First-principles data

crystal; space group; case; method; remark; mean atomic volume [Å³ per atom]; experimental value
hexagonal InGaO3; -; -4.5% (11-20) biaxial strain; PET-OMat-S (machine-learned potential); -; 11.5; unstrained InGaO3 (P63/mmc): volume = 11.42 Å³/atom (diffraction)
Sn2SiGeSe8; P-1; -; PBEsol; -; 24.4; -
Pd3Cu3Sn2; R-3m; at 4 GPa; PBE; -; 15.1; -
zinc telluride; F-43m; -; r2SCAN; -; 28.6; volume = 28.22 Å³/atom (diffraction)
RbKRe4As4; C2/m; +1.5% (010) biaxial strain; SevenNet-0 (machine-learned potential); doubtful: it relaxed to a cell whose proportions differ from the given one's by over 8%; 24.1; -
ε-FeSi-type nickel monosilicide; -; -1% (001) biaxial strain; PBE; -; 11.5; unstrained NiSi (Pnma): volume = 12.10 Å³/atom (diffraction)
Pt3ZnO6; Cmmm; -; MACE-MPA-0 (machine-learned potential); -; 11.6; -
BaSrNb2O6; Fm-3m; +1% (001) biaxial strain; CHGNet 0.3.0 (machine-learned potential); -; 14.2; -
Ga2AsBi; P-4m2; at 0.5 GPa; PBEsol; -; 21.8; -
Ta3Sn; Pm-3n; -1.2% (001) biaxial strain; MACE-MPA-0 (machine-learned potential); -; 18.3; unstrained Ta3Sn (Pm-3n): volume = 18.36 Å³/atom (diffraction)
Sc4InN5; Immm; -; r2SCAN; -; 11.6; -
cadmium chloride; R-3m; -; LDA; -; 23.0; volume = 24.94 Å³/atom (diffraction)